Computed values

crystal, symmetry, case, theory, result, measured
monoclinic NbO8V3, Cm, -, r2SCAN+U, free path beyond which half of the heat is carried at 300 K by the Boltzmann equation in r2SCAN+U 36.2 nm; share of the heat-carrying phonons' scattering that is by four-phonon collisions at 300 K by the Boltzmann equation in r2SCAN+U 6.9 %, -
orthorhombic AsFeO4, Cmmm, -, r2SCAN+U, formation energy -1.50 eV per atom, "AsFeO4 (P21/c): formation enthalpy = -899 kJ/mol (298.15 K, calorimetry)"
monoclinic AlSe3Tl, Cc, -, DD-r2SCANH with spin-orbit coupling, excess of the least direct gap over the band gap by DD-r2SCANH 0.11 eV, -
triclinic Fe7O12Ta, P1, -, r2SCAN, bulk modulus 191 GPa, -
chalcopyrite AlCuS2(110) slab, -, -, r2SCAN, ionization energy 5.65 eV, -
rhombohedral GeSnTe2, R3m, -, r2SCAN+rVV10, volume 31.1 Å³ per atom, -
Nb3Si2, P4/mbm, -, r2SCAN, volume 15.9 Å³ per atom, -
Cu3In, P63/mmc, -, LDA, formation energy -0.01 eV per atom, -
monoclinic BiKO2, C2/c, -, BSE on r2SCAN, linear dichroism of the O K edge 1.44 Mb; depth of the O K edge's first peak under the conduction band by the Bethe-Salpeter equation 0.0 eV, -
rhombohedral BeOsPt7Si3(12-32) slab, R3m, -, r2SCAN, surface energy 2.06 J/m², -
monoclinic C4Hf8N3, C2/m, -, r2SCAN, ratio of the second-greatest to the greatest of the three principal plasma energies 0.93; share of sunlight that a flat surface absorbs 48 %; transmittance of daylight through a film 10 nm thick 34 %; plasmonic quality −ε1/ε2 at 633 nm 0.00; reflectance at 633 nm 49 %; contrast of the reflectance between polarisations at 633 nm 1 points, -
GaAl2C, P3m1, -, r2SCAN, "spin polarisation of the current, negative for the minority spin 0.00 %; lowest plasma frequency of any direction 1.25 eV; highest plasma frequency of any direction 6.01 eV; resistivity times mean free path 17.9 10⁻¹⁶ Ω m²; resistivity times mean free path, along the best axis 12.8 10⁻¹⁶ Ω m²; resistivity times mean free path, along the worst axis 91.0 10⁻¹⁶ Ω m²", -
orthorhombic Ge3MgN4, P2_12_12_1, -, HSE06, computed band gap 2.96 eV, -
rhombohedral AlGaLiSbSn, R3m, -, r2SCAN+rVV10, volume 24.4 Å³ per atom, -
orthorhombic HfS4SnSr, Pnma, carriers: electrons, HSE06, "least vertical distance from the electrons' band to the next, near its edge, in HSE06, up to 5 eV 0.00 eV; limited density-of-states mass of the electrons in HSE06 1.02 mₑ", -
orthorhombic SiTe(010) slab, Cmc2_1, -, r2SCAN+D4, surface energy 0.13 J/m², -
triclinic F4Ga2O, P-1, -, r2SCAN, volume 10.7 Å³ per atom, -
SrGe2, I41/amd, (112) surface, r2SCAN, surface energy 0.51 J/m², -
CaF2-type Ga2Pt, -, -, r2SCAN, shear modulus 24 GPa; Young's modulus 69 GPa, -
Tl3MnO3, P-1, -, r2SCAN+U, shear modulus 8 GPa; Young's modulus 22 GPa, -
KSb2Se4, P-1, -, r2SCAN+rVV10, bulk modulus 21 GPa, -
Ba2RuC18H18Cl6, P-3, -, the Bethe-Salpeter equation (on r2SCAN's bands), binding energy of the lowest singlet exciton by the Bethe-Salpeter equation 2.575 eV; separation of the lowest singlet from the first that isn't dark 2001 meV; height of the lowest singlet exciton above the lowest triplet 514.1 meV, -
tetragonal Si8TaW3, P4/mmm, -, r2SCAN, computed band gap 0.00 eV, -
trigonal C2NO2Tm6, P-3m1, -, r2SCAN, volume 15.7 Å³ per atom, -
triclinic CsIr3Te8, P-1, -, r2SCAN, formation energy -0.43 eV per atom, -
NaReO4, Cmcm, -, r2SCANh, magnetic moment 0.00 μB per atom, -
PbSn2O6, P21/c, (111) surface, r2SCAN, surface energy 1.26 J/m², -
Cs2HfWB2O9, Pna21, -, HSE06, computed band gap 5.66 eV, -
tetragonal CdNi2Ti2, P4/mbm, -, r2SCAN, magnetic moment 0.00 μB per atom, -
rhombohedral InNb2Ti2, R-3m, -, r2SCAN, magnetic moment 0.00 μB per atom, -
trigonal CTi2(0001) slab, R-3m, -, r2SCAN, surface energy 1.97 J/m², -
monoclinic BiCu3La3Sb3, C2, -, r2SCAN, shear modulus 48 GPa; Young's modulus 117 GPa, -